DFT results

According to r2SCANh, ordered Sn0.5Si0.5O2 (Cmmm) (biaxially strained by -1% in the (001) plane) has a computed minimum vertical band gap of 3.998 eV.
At the HSE06@PBE level, GeSi2O6 (C2) (biaxially strained by +1% in the (001) plane) shows a computed minimum vertical band gap of 6.847 eV.
At the hybrid DFT (HSE06) level, CuAu-ordered GaAs0.5Sb0.5 shows a computed minimum vertical band gap of 0.468 eV. Measurements on GaAs0.5Sb0.5 (alloy, F-43m) find a band gap of 0.81 eV.
At the WC level, LaCuOSe (P4/nmm) (+2% (001) biaxial strain, out-of-plane dimension fixed) shows a computed minimum vertical band gap of 1.199 eV. Experimentally, unstrained LaCuOSe (ZrCuSiAs type, P4/nmm) has a band gap of 2.8 eV.
According to hybrid DFT (HSE06), zinc-blende Si0.5Ge0.5 has a computed minimum vertical band gap of 2.211 eV.
According to SCAN, PbAl2ZrO6 (P4/mmm) has a computed minimum vertical band gap of 3.083 eV.
According to WC, K2HgO2 (I4/mmm) has a computed minimum vertical band gap of 2.237 eV.
At the hybrid DFT (HSE06) level, Pb3Sn2S5 (C2/m) (applied [100]–[010] shear of +1.12%) shows a computed minimum vertical band gap of 0.395 eV.
According to HSE06@PBE, Li2CdZnP2 (R3m) (-4.5% uniaxial strain along [1-100], other dimensions held) has a computed minimum vertical band gap of 1.651 eV.
According to B3LYP, Mg2TeS (Cm) has a computed minimum vertical band gap of 3.914 eV.
At the PBE0@PBE level, ordered Mg0.375Cd0.25Zn0.375Te (Cmm2) shows a computed minimum vertical band gap of 2.927 eV.
According to HSE06@PBE, BaHfN2 (R3m) (+2.4% (0001) biaxial strain, out-of-plane dimension fixed) has a computed minimum vertical band gap of 3.271 eV. When unstrained BaHfN2 (P4/nmm) is measured, the smallest direct gap is 2.18 eV (298 K, diffuse reflectance).
At the DFT (PBE) level, rutile SnO2 (ε_[001] = -1.5%, uniaxial) shows a computed minimum vertical band gap of 0.744 eV. Experiment gives unstrained SnO2 (rutile, P42/mnm) a band gap of 3.7 eV (0 K).
At the HSE06@PBE level, tetragonal HfO2 (biaxially strained by +2% in the (110) plane) shows a computed minimum vertical band gap of 6.462 eV. Measurements on unstrained HfO2 (monoclinic, P21/c) find a smallest direct gap of 5.61 eV (powder, 300 K, diffuse reflectance).
According to HSE06@PBE, ordered Sn0.5Ge0.5Se0.25Te0.75 (Cm) (ε_[001] = +1.6%, uniaxial) has a computed minimum vertical band gap of 0.667 eV.
According to hybrid DFT (HSE06), MoCrO6 (Amm2) (biaxially strained by -0.75% in the (001) plane) has a computed minimum vertical band gap of 3.395 eV.
At the PBE0@PBE level, ordered Mg0.25Zn0.75O (Pm) shows a computed minimum vertical band gap of 3.681 eV. In experiments on Mg0.25Zn0.75O (alloy, P63mc), the band gap is 3.83 eV (film, optical absorption).
According to PBE+D3, CuAu-ordered Al0.5Ga0.5As (P-4m2) (biaxially strained by +3% in the (110) plane) has a computed minimum vertical band gap of 0.548 eV.
At the DFT (PBE) level, SrPbTi2O6 (P4/mmm) (+1% (001) biaxial strain, out-of-plane dimension fixed) shows a computed minimum vertical band gap of 1.963 eV.
At the DFT-LDA level, ordered Sn0.5Ge0.5Se (P4mm) (remark: doubtful: the gap is so narrow that the bands may be crossed or inverted) shows a computed minimum vertical band gap of 0.446 eV.
According to PBE0@PBE, PbSrHf2O6 (Amm2) has a computed minimum vertical band gap of 5.894 eV.
At the r2SCAN+rVV10 level, Sr2ZnWO6 (Fm-3m) (at a pressure of 4 GPa) shows a computed minimum vertical band gap of 3.449 eV.
At the PBE0@PBE level, B1 RbI (at a pressure of 4.5 GPa) shows a computed minimum vertical band gap of 6.090 eV. When RbI (Fm-3m) at ambient pressure is measured, the band gap is 5.8 eV.
According to GW (G0W0@PBE), Zn2SSe (P3m1) has a computed minimum vertical band gap of 2.432 eV.
At the rev-vdW-DF2 level, ordered W0.25Mo0.75O3 (Pm) (biaxially strained by -2.4% in the (001) plane) shows a computed minimum vertical band gap of 1.964 eV.
According to DFT (PBE), TiSiC2 (Cm) (biaxially strained by -1.6% in the (001) plane) has a computed minimum vertical band gap of 1.042 eV.
At the HSE06@PBE level, Li7TaO6 (R3) (ε_[0001] = -0.5%, uniaxial) shows a computed minimum vertical band gap of 6.741 eV.
According to DFT (PBE), YIn2N3 (Immm) (+1.6% biaxial strain in the (001) plane, other dimensions held) has a computed minimum vertical band gap of 0.380 eV.
At the HSE06+D3(BJ) level, a sheet of LiSbSe2 (+1% biaxial strain in its plane) (remark: doubtful: the gap is so narrow that the bands may be crossed or inverted) shows a computed minimum vertical band gap of 0.143 eV.
At the GFN1-xTB (tight binding) level, GeSi2N4 (Pm) shows a computed minimum vertical band gap of 3.961 eV.
At the hybrid DFT (HSE06) level, ordered Mg0.5Hg1.5GeSe4 (C2) shows a computed minimum vertical band gap of 1.326 eV.
At the r2SCAN+D3(BJ) level, ordered Cd0.75Hg0.25Se (Pm) shows a computed minimum vertical band gap of 0.617 eV.